Simulation summary

DFT-r2SCAN run on CsYHgSe3 (No. 63) finished: lattice parameter a = 4.273 Å, unit-cell edge length b = 16.15 Å, c-axis lattice parameter = 11.12 Å, theoretical density = 5.706 g/cm3, mean nearest-neighbor separation = 2.855 Å, shortest center-to-vertex distance in the Hg coordination polyhedron = 2.600 Å; vs lab value: a = 4.223, b = 15.839, c = 10.997 Å (153 K, diffraction, on the paper's own axes), density 5.954 g/cm³ (orthorhombic, calculated from X-ray cell)
rVV10 run on Cd3Sn2MgO6 (P4mm), at 1.5 GPa finished: lattice parameter a = 4.110 Å, c-axis lattice parameter = 11.37 Å, theoretical density = 6.009 g/cm3, mean nearest-neighbor separation = 2.214 Å, shortest center-to-vertex distance in the Cd coordination polyhedron = 2.196 Å, longest Cd bond length in the first coordination shell = 2.251 Å
DFT-PBEsol run on Sr4MgTi3O10 (No. 8) finished: lattice parameter a = 5.423 Å, unit-cell edge length b = 5.415 Å, c-axis lattice parameter = 17.41 Å, theoretical density = 4.407 g/cm3, mean nearest-neighbor separation = 2.064 Å, conventional unit cell angle β = 90.05 °
DFT-PBEsol run on TiNbN2 (P4/mmm), +1% uniaxial strain along [001] finished: lattice parameter a = 3.037 Å, c-axis lattice parameter = 4.339 Å, theoretical density = 7.003 g/cm3, mean nearest-neighbor separation = 2.148 Å, shortest center-to-vertex distance in the Nb coordination polyhedron = 2.148 Å, longest Nb bond length in the first coordination shell = 2.169 Å
DFT-PBEsol run on Ca2CoAg (P4/mmm), +1% biaxial strain in the (001) plane finished: lattice parameter a = 3.475 Å, c-axis lattice parameter = 7.117 Å, theoretical density = 4.771 g/cm3, mean nearest-neighbor separation = 2.987 Å, shortest center-to-vertex distance in the Ag coordination polyhedron = 3.136 Å, longest Ag bond length in the first coordination shell = 3.558 Å
DFT-PBEsol run on BeHgZn2Te4 (No. 25), ordered Pmm2 structure with 29% unlike-atom pairs finished: lattice parameter a = 4.263 Å, unit-cell edge length b = 4.267 Å, c-axis lattice parameter = 12.28 Å, theoretical density = 6.326 g/cm3, mean nearest-neighbor separation = 2.591 Å
DFT-PBEsol run on CrFePtNi (No. 25) finished: lattice parameter a = 2.625 Å, unit-cell edge length b = 3.621 Å, c-axis lattice parameter = 5.105 Å, theoretical density = 12.37 g/cm3, mean nearest-neighbor separation = 2.416 Å
DFT-PBE run on MoFeB8 (No. 12), under uniaxial strain of -1.5% in the [010] direction finished: lattice parameter a = 7.380 Å, unit-cell edge length b = 2.961 Å, c-axis lattice parameter = 7.292 Å, theoretical density = 5.018 g/cm3, mean nearest-neighbor separation = 1.809 Å, shortest center-to-vertex distance in the B coordination polyhedron = 1.719 Å
DFT-PBEsol run on Pt2NiCuAl5 (No. 156), under uniaxial strain of +1.5% in the [0001] direction finished: lattice parameter a = 4.022 Å, c-axis lattice parameter = 10.41 Å, theoretical density = 7.374 g/cm3, mean nearest-neighbor separation = 2.468 Å, shortest center-to-vertex distance in the Ni coordination polyhedron = 2.397 Å, longest Ni bond length in the first coordination shell = 2.979 Å
DFT-PBEsol run on Pd2Ni5 (No. 166), ferromagnetic configuration finished: lattice parameter a = 2.580 Å, c-axis lattice parameter = 42.93 Å, theoretical density = 10.19 g/cm3, mean nearest-neighbor separation = 2.468 Å
DFT-PBEsol run on Rb2SbBr6 (No. 225) finished: lattice parameter a = 10.62 Å, theoretical density = 4.287 g/cm3, mean nearest-neighbor separation = 2.917 Å, shortest center-to-vertex distance in the Sb coordination polyhedron = 2.678 Å, longest Sb bond length in the first coordination shell = 2.678 Å; vs lab value: a = 10.67 Å (K2PtCl6 type)
DFT-PBE run on MgSnSTe (P4/mmm), at 2 GPa finished: lattice parameter a = 4.087 Å, c-axis lattice parameter = 6.015 Å, theoretical density = 5.003 g/cm3, mean nearest-neighbor separation = 2.890 Å, shortest center-to-vertex distance in the Mg coordination polyhedron = 2.890 Å, longest Mg bond length in the first coordination shell = 3.007 Å